Calculated properties

Crystal & Symmetry & System & measured & Functional & Remark & Result \\
\hline
Sr2SnO4 & Cmce & Fe(Sn) center, on 1 of 4 sublattice sites & undoped Sr2SnO4 (Cmce): optical gap = 4.6 eV (roughly, at an unstated temperature, by optical absorption) & BEEF-vdW & doubtful & calculated width of the largest electronic gap close to EF 1.173 eV \\
La2Pd4InAl & P-3m1 & Cd substituting for In, 1 in 4 & - & r2SCAN & - & cell parameter a 4.553 angstrom; cell length c 9.545 angstrom; mean distance between the dopant and its 6 nearest neighbours 2.747 angstrom; change in cell volume per atom -0.215 % \\
Al3B2As5 & R3m & neutral V(B) center (site 1 of 2), 70-atom host supercell & - & HSE06 & doubtful: the cells may differ in a second way, such as a distortion that only some of them made, so their differences needn't come from the stated change & calculated width of the largest electronic gap close to EF 0.953 eV \\
Na2LiCa6N3Te3 & C2/m & - & - & PET-OMAD-S+D3(BJ) (machine-learned potential) & - & vt (polycrystal) 3.516 km/s; Debye temperature from elastic wave velocities 425.1 K \\